Computed values

In experiments on CrSbS3 (Pnma), the ordered moment is 2.37 μB (for Cr, neutron powder diffraction). We ran r2SCAN on orthorhombic CrSbS₃ in No. 62 and found that its maximum atom-resolved spin moment is 2.895 Bohr magnetons. We ran r2SCAN on monoclinic Tl₂RuCl₂Br₄(001) surface in No. 12 (11.6 Å thick) and found that its maximum atom-resolved spin moment is 1.414 Bohr magnetons. We ran HSE12 on fluorite-type SmH₂ and found that its maximum atom-resolved spin moment is 5.606 Bohr magnetons. We ran HISS on cubic Cs₂UBr₆(111) surface in No. 225 (12.7 Å thick) and found that its maximum atom-resolved spin moment is 1.913 Bohr magnetons. When double perovskite Ca₂ScOsO₆(010) surface (8.4 Å thick) is calculated with r2SCAN (remark: not the ground state), the maximum atom-resolved spin moment is 1.588 Bohr magnetons. We ran B1WC on Ge substituting for O in scheelite-type LuVO4 in I41/a (1 in 16) (remark: doubtful: differences from other cells or methods may come from unequal k-meshes, smearings or other settings) and found that its maximum atom-resolved spin moment is 1.764 Bohr magnetons. We ran HISS on the (11-20) surface of NaNiO6I in P312 (7.4 Å film) and found that its maximum atom-resolved spin moment is 0.836 Bohr magnetons. When a 2D form of CdCl2-type CoCl₂ (2-layer stack) is calculated with PBEsol, the maximum atom-resolved spin moment is 2.516 Bohr magnetons. When orthorhombic CoNi(001) surface in No. 62 (9.9 Å thick) is calculated with AM05, the maximum atom-resolved spin moment is 1.963 Bohr magnetons. When double perovskite La₂NiTiO₆(010) surface (5.5 Å thick) is calculated with r2SCAN, the maximum atom-resolved spin moment is 1.610 Bohr magnetons. We ran PBEsol on tetragonal RbK₂MoSe₄ in No. 121 and found that its maximum atom-resolved spin moment is 0.620 Bohr magnetons. We ran PBEsol+U on rhombohedral VMoF₆ in No. 148 and found that its maximum atom-resolved spin moment is 2.300 Bohr magnetons. When W substituting for Al in YAlO3 in Pnma (1 in 8) is calculated with r2SCAN (remark: doubtful: differences from other cells or methods may come from unequal k-meshes, smearings or other settings), the maximum atom-resolved spin moment is 1.521 Bohr magnetons. We ran r2SCAN+rVV10 on orthorhombic BaCoO₃(010) surface in No. 63 (9.6 Å thick) and found that its maximum atom-resolved spin moment is 2.015 Bohr magnetons. When a thin (100)-oriented layer of AgNiO₂ (film thickness ~10 Å, plane indexed on the ordered lattice) is calculated with HISS, the maximum atom-resolved spin moment is 0.936 Bohr magnetons. We ran PBEsol on monoclinic Be₁₆PO₁₅ in No. 8 and found that its maximum atom-resolved spin moment is 0.296 Bohr magnetons. We ran LDA on sigma-Ni₂P₂O₇ in No. 14 (remark: not the ground state) and found that its maximum atom-resolved spin moment is 1.609 Bohr magnetons. When hexagonal FrCsMn₂Br₆ in No. 187 is calculated with HSE06 (remark: not the ground state), the maximum atom-resolved spin moment is 4.619 Bohr magnetons. We ran r2SCAN+rVV10 on a substitutional Ga impurity at the Si site in a sheet of SiS₂ (with 6.25% gallium) and found that its maximum atom-resolved spin moment is 0.065 Bohr magnetons. We ran SOGGA on rhombohedral CuAlF₆(11-20) surface in No. 148 (9.7 Å thick) and found that its maximum atom-resolved spin moment is 1.094 Bohr magnetons. When trigonal Cs₂LiMnH₆ in No. 147 is calculated with LAK, the maximum atom-resolved spin moment is 2.104 Bohr magnetons. When rhombohedral Ni₂ZrSnO₆ in No. 146 is calculated with AM05 (remark: not the ground state), the maximum atom-resolved spin moment is 1.534 Bohr magnetons. When Mg2NiBr6 in C2/m is calculated with LDA+U, the maximum atom-resolved spin moment is 1.605 Bohr magnetons. We ran HSE06 on a substitutional N impurity at the O site in cubic Ba₂RuFeO₆ in No. 225 (1 of 24 replaced) (remark: not the ground state; doubtful) and found that its maximum atom-resolved spin moment is 4.168 Bohr magnetons.